DFT results

chromium manganese zinc carbide Cr$_3$Mn$_3$Zn$_2$C$_2$ (P$\bar{4}$m2)
functional: GGA-PBE
ΔE$_f$: 0.03 eV/atom

Sn$_2$Si$_4$As$_3$P$_3$, atomically thin sheet
functional: GGA-PBE
calculated minimum direct energy gap: 1.705 eV

TeMoO$_6$ (Pmm2)
functional: SevenNet-l3i5 (machine-learned potential)
lowest zone-center optical phonon frequency (negative if imaginary): -221.4 cm-1

intermetallic Pt$_3$Al (Pm$\bar{3}$m)
functional: MEAM (force field)
volume: 14.5 Å³/atom

scandium thallium sulfide ScTlS$_2$ (P6$_3$/mmc), sheared by +3.6% between the [0001] and [1$\bar{1}$00] axes
functional: GGA-PBEsol
hole effective mass m$_h$* harmonically averaged over directions: 0.304 m_0
strain-induced change in total energy: 2.697 meV/atom
shear stress τ: 1.068 GPa

α-quartz SiO$_2$, at 4 GPa
functional: GGA-PBEsol
ΔV/V: -9.268 %

Hg$_2$GeSe$_4$ (I$\bar{4}$), biaxially strained by +1.5% in the (100) plane
functional: GGA-PBEsol
calculated E$_{gap}$: 0.30 eV
observed: unstrained Hg2GeSe4 (I-4): optical gap 1.17 eV (at an unstated temperature, by diffuse reflectance)

Ag5AsBr2 (R-3m), at 1.5 GPa
functional: GGA-PBEsol
density of electronic states g(E) within roughly 0.2 eV on either side of the Fermi level: 0.224 states/eV per atom

Co6PtNi (P-6m2), +1.6% uniaxial strain along [0001]
functional: EAM (force field)
volume: 11.4 Å³/atom

Al$_2$SbI (P$\bar{6}$m2)
functional: r2SCAN+rVV10
calculated E$_{gap}$: 0.00 eV

Gd$_2$O$_2$Te (I4/mmm)
functional: r²SCAN
remark: without LO-TO splitting
highest-frequency Γ mode without LO–TO splitting: 492 cm-1

Mo$_4$Se$_5$Te$_3$ (P3m1)
functional: PBE0@PBE
calculated E$_{gap}$: 1.46 eV

Fe2Ni3 (P-3m1), -3% biaxial strain in the (0001) plane
functional: GGA-PBE
calculated E$_{gap}$: 0.00 eV

sodium cobalt vanadium oxide Na$_7$Co$_3$V$_2$O$_{12}$ (C2)
functional: PBE+U
ΔE$_f$: -1.80 eV/atom

3R-WS2 (R3m), +2% biaxial strain in the (10-10) plane
functional: SevenNet-l3i5+D3(BJ) (machine-learned potential)
volume: 17.8 Å³/atom
observed: unstrained WS2 (R3m): volume 17.74 Å³/atom (diffraction)

moissanite-6H (SiC), (0001) plane strained biaxially by +1.6%, remaining dimensions unchanged
functional: GGA-PBE
calculated E$_{gap}$: 1.97 eV
observed: unstrained SiC (6H, P63mc): band gap 3.02 eV

Ca$_3$HfCAs$_2$ (P$\bar{6}$m2)
functional: MACE-MPA-0 (machine-learned potential)
ΔE$_f$: -0.44 eV/atom

gallium sulfide GaS (R$\bar{3}$m)
functional: GW (G0W0@PBE)
calculated minimum direct energy gap: 2.496 eV
observed: GaS (3-layer polytype, R-3m): band gap 2.55 eV (film, room-temperature photoluminescence)

strontium scandium niobium oxide Sr$_2$ScNbO$_6$ (P4/mmm)
functional: GGA-PBEsol
shear modulus (VRH average): 90.03 GPa
VRH-averaged elastic modulus E: 227.8 GPa
elastic stiffness c11: 343.5 GPa
elastic stiffness c12: 80.81 GPa
elastic stiffness c13: 75.87 GPa

BaCuB$_2$O$_5$ (C2)
functional: PBE+D3
maximum local spin moment: 0.687 Bohr magnetons

NbWS$_2$Se$_2$ (P3m1), biaxially strained by +3% in the (0001) plane
functional: PBE+D3(BJ)
strain component in the direction normal to (0001): -0.856 %

cesium manganese tin telluride Cs$_2$MnSnTe$_4$ (Fddd)
functional: r²SCAN
hole effective mass m$_h$* harmonically averaged over directions: 0.469 m_0
maximum local spin moment: 4.356 Bohr magnetons

tetragonal BaTiO3 (P4mm), +2% biaxial strain in the (110) plane, other dimensions held
functional: GGA-PBEsol
mean nearest-neighbour distance: 2.096 Å
minimum distance from Ba to its nearest neighbors: 2.807 Å
longest Ba–neighbour distance in the first coordination sphere: 2.949 Å

B2 TiCu, starting from the P4/mmm structure
functional: MACE-MPA-0 (machine-learned potential)
volume: 14.6 Å³/atom
observed: TiCu (P4/mmm): volume 14.08 Å³/atom (diffraction)